Calculated properties

Compound  Space group  Case  measured  Functional  Remark  Result
Pb₃Si₄Ge₇  Cm, monoclinic  -  -  revTPSS  doubtful: it includes the strain energy of another functional's geometry  formation energy from the elements 0.23 eV/atom
AgZn₂Sn  F-43m, cubic  -  -  DFT (PBEsol)  -  mean carrier speed at the Fermi energy 11.05 10⁵ m/s
CrN  I4/mmm, tetragonal  -2.4% uniaxial deformation along [110], cell otherwise fixed  -  DFT (PBE)  -  net magnetization 0.00 μ_B/atom
GeS  -  nanosheet  -  rVV10  -  ionization energy 5.09 eV
Sr₂AlTaO₆  P4/mmm, tetragonal  -  -  r2SCAN meta-GGA  -  average volume per atom 12.1 A^3/atom
LuAgZnP₂  P3m1, trigonal  -  -  DFT (PBEsol)  without LO-TO splitting  highest optical phonon frequency at Γ 307 cm-1
MgO2  R-3m  +5.4% shear strain between [1-100] and [0001]  MgO2 (Pa-3): optical gap = 4.41 eV (nanostructure, UV-Vis absorption)  GW (G0W0 from LDA)  -  computed Eg^dir 5.169 eV
MgGeO₂  P4/nmm, tetragonal  -  -  HSE06@PBE  -  computed Eg^dir 2.390 eV
PtSi  Fm-3m, cubic  -  -  DFT (PBE)  -  DOS within ~0.2 eV of EF 0.415 states/eV per atom; mean carrier speed at the Fermi energy 9.505 10⁵ m/s; Hill shear modulus 27.41 GPa; Young's modulus E in the Hill approximation 77.90 GPa
W3Mo5  P2/m  -  -  DFT (PBEsol)  doubtful  DOS within ~0.2 eV of EF 0.523 states/eV per atom
Sc₂GaN₃  P-3m1, trigonal  -  -  SevenNet-l3i5 (machine-learned potential)  -  average volume per atom 10.9 A^3/atom
anatase (TiO₂)  -  biaxial ε∥ = +1%, (001) plane  unstrained TiO2 (I41/amd): volume = 11.17 Å³/atom (diffraction)  GFN1-xTB (tight binding)  -  average volume per atom 10.2 A^3/atom
1T-HfSe2  P-3m1  -  -  DFT-LDA  without LO-TO splitting  highest optical phonon frequency at Γ 220 cm-1
Mg₃GeO₄  Cmmm, orthorhombic  -  -  DFT (PBE)  -  electron effective mass m* 0.57 mₑ
TlGaPAs  Pmm2  -  -  DFT (PBEsol)  without LO-TO splitting  highest optical phonon frequency at Γ 311 cm-1
HNiO₂  C2/m, monoclinic  -  -  DFT (PBEsol)  -  average volume per atom 7.7 A^3/atom